{"formula": "AgCuZnSnSe4", "sg": "I-4", "xc": "PBEsol", "remark": "without LO-TO splitting", "maximum zone-center phonon frequency (no LO-TO splitting) [cm⁻¹]": 216}
{"formula": "CaC2-type YC2", "case": "+2% (001) biaxial strain, out-of-plane dimension fixed", "xc": "PBEsol", "remark": "without LO-TO splitting", "maximum zone-center phonon frequency (no LO-TO splitting) [cm⁻¹]": 1651}
{"formula": "LiRh2Mg", "sg": "Fm-3m", "xc": "PET-OMat-S (machine-learned potential)", "remark": "without LO-TO splitting", "maximum zone-center phonon frequency (no LO-TO splitting) [cm⁻¹]": 393}
{"formula": "LaAlSi2", "sg": "P-3m1", "xc": "HSE06", "remark": "without LO-TO splitting", "maximum zone-center phonon frequency (no LO-TO splitting) [cm⁻¹]": 387}
{"formula": "Ga2At3", "sg": "I4_1/amd", "xc": "r2SCAN", "remark": "without LO-TO splitting", "maximum zone-center phonon frequency (no LO-TO splitting) [cm⁻¹]": 106}
{"formula": "Ba2ScTaO6", "sg": "I4/m", "case": "on the lattice of Sr2ScTaO6", "xc": "PBEsol", "remark": "without LO-TO splitting", "maximum zone-center phonon frequency (no LO-TO splitting) [cm⁻¹]": 884}
{"formula": "MgScCu2", "sg": "Fm-3m", "case": "under biaxial strain of -1% in the (111) plane", "xc": "r2SCAN", "remark": "without LO-TO splitting", "maximum zone-center phonon frequency (no LO-TO splitting) [cm⁻¹]": 288}
{"formula": "LuCuO2", "sg": "R-3m", "case": "under biaxial strain of -1% in the (10-10) plane", "xc": "HSE06", "remark": "without LO-TO splitting", "maximum zone-center phonon frequency (no LO-TO splitting) [cm⁻¹]": 701}
{"formula": "ZnSiO3", "sg": "P-1", "xc": "HISS", "remark": "without LO-TO splitting", "maximum zone-center phonon frequency (no LO-TO splitting) [cm⁻¹]": 1008}
{"formula": "WCo4Al3", "sg": "I4/mmm", "xc": "SevenNet-l3i5 (machine-learned potential)", "remark": "without LO-TO splitting", "maximum zone-center phonon frequency (no LO-TO splitting) [cm⁻¹]": 282}
{"formula": "Y3Au2In", "sg": "P4/mmm", "case": "under biaxial strain of +1% in the (100) plane", "xc": "HSE06", "remark": "without LO-TO splitting", "maximum zone-center phonon frequency (no LO-TO splitting) [cm⁻¹]": 166}
{"formula": "TaGaSeCl4", "sg": "C2", "case": "-1% strain applied along the [100] axis", "xc": "r2SCAN+rVV10", "remark": "without LO-TO splitting", "maximum zone-center phonon frequency (no LO-TO splitting) [cm⁻¹]": 363}
{"formula": "In2GaAl2Sb5", "sg": "R3m", "case": "at 2 GPa", "xc": "PET-OMat-S (machine-learned potential)", "remark": "without LO-TO splitting", "maximum zone-center phonon frequency (no LO-TO splitting) [cm⁻¹]": 322}
{"formula": "Co2SbAsS2", "sg": "P2_1", "case": "+2% strain applied along the [001] axis", "xc": "HSE06", "remark": "without LO-TO splitting", "maximum zone-center phonon frequency (no LO-TO splitting) [cm⁻¹]": 398}
{"formula": "PbCd3Se4", "sg": "Cm", "xc": "PBEsol", "remark": "without LO-TO splitting", "maximum zone-center phonon frequency (no LO-TO splitting) [cm⁻¹]": 195}
{"formula": "Sr2LiO2Br", "sg": "R-3m", "xc": "PBEsol", "remark": "without LO-TO splitting", "maximum zone-center phonon frequency (no LO-TO splitting) [cm⁻¹]": 794}
{"formula": "Li3Lu2ScPt3Sn3", "sg": "Imm2", "xc": "PET-OMAD-S (machine-learned potential)", "remark": "without LO-TO splitting", "maximum zone-center phonon frequency (no LO-TO splitting) [cm⁻¹]": 359}
{"formula": "Ca2RhAgGa", "sg": "Imm2", "xc": "r2SCAN", "remark": "without LO-TO splitting", "maximum zone-center phonon frequency (no LO-TO splitting) [cm⁻¹]": 233}
{"formula": "Mg4SSe2Te", "sg": "R3m", "xc": "PBEsol", "remark": "without LO-TO splitting", "maximum zone-center phonon frequency (no LO-TO splitting) [cm⁻¹]": 357}
{"formula": "Zr2TiPtSi4", "sg": "Pm", "xc": "PET-OMat-S (machine-learned potential)", "remark": "without LO-TO splitting", "maximum zone-center phonon frequency (no LO-TO splitting) [cm⁻¹]": 416}
{"formula": "SnSi3", "sg": "P-3m1", "xc": "r2SCAN", "remark": "without LO-TO splitting", "maximum zone-center phonon frequency (no LO-TO splitting) [cm⁻¹]": 480}
{"formula": "FeSi2", "sg": "Fm-3m", "case": "under biaxial strain of +1.2% in the (001) plane", "xc": "PET-OMat-S (machine-learned potential)", "remark": "without LO-TO splitting", "maximum zone-center phonon frequency (no LO-TO splitting) [cm⁻¹]": 312}
{"formula": "Ag2HgGeSe4", "sg": "I-42m", "xc": "r2SCAN", "remark": "without LO-TO splitting", "maximum zone-center phonon frequency (no LO-TO splitting) [cm⁻¹]": 265}
{"formula": "In2GaN3", "sg": "Imm2", "xc": "PBEsol", "remark": "without LO-TO splitting", "maximum zone-center phonon frequency (no LO-TO splitting) [cm⁻¹]": 615}
{"formula": "Cd6S3SeTe2", "sg": "P3m1", "xc": "Stillinger-Weber (force field)", "remark": "without LO-TO splitting", "maximum zone-center phonon frequency (no LO-TO splitting) [cm⁻¹]": 361}
{"formula": "MgSr2Zn", "sg": "Fm-3m", "xc": "HISS", "remark": "without LO-TO splitting", "maximum zone-center phonon frequency (no LO-TO splitting) [cm⁻¹]": 165}
{"formula": "Ga7Sb5As2", "sg": "R3m", "xc": "PET-MAD-S 1.6 (machine-learned potential)", "remark": "without LO-TO splitting", "maximum zone-center phonon frequency (no LO-TO splitting) [cm⁻¹]": 261}
{"formula": "InAlP2", "sg": "P-4m2", "case": "+2% biaxial strain in the (001) plane", "xc": "PBEsol", "remark": "without LO-TO splitting", "maximum zone-center phonon frequency (no LO-TO splitting) [cm⁻¹]": 401}
{"formula": "beta′-MoO3", "xc": "r2SCAN", "remark": "without LO-TO splitting", "maximum zone-center phonon frequency (no LO-TO splitting) [cm⁻¹]": 1029, "measured": "MoO3 (orthorhombic alpha, Pnma): highest zone-centre phonon = 996 cm⁻¹ (300 K, micro-Raman)"}
{"formula": "antiperovskite La3InO", "case": "at 0.5 GPa", "xc": "MACE-MPA-0 (machine-learned potential)", "remark": "without LO-TO splitting", "maximum zone-center phonon frequency (no LO-TO splitting) [cm⁻¹]": 247}
{"formula": "Co2PdSn4", "sg": "R-3m", "case": "+2.25% (0001) biaxial strain, out-of-plane dimension fixed", "xc": "r2SCAN", "remark": "without LO-TO splitting", "maximum zone-center phonon frequency (no LO-TO splitting) [cm⁻¹]": 190}
{"formula": "InGa3P2As2", "sg": "R3m", "case": "shear strain of +2.25% between the [0001] and [1-100] directions", "xc": "GFN1-xTB (tight binding)", "remark": "without LO-TO splitting", "maximum zone-center phonon frequency (no LO-TO splitting) [cm⁻¹]": 342}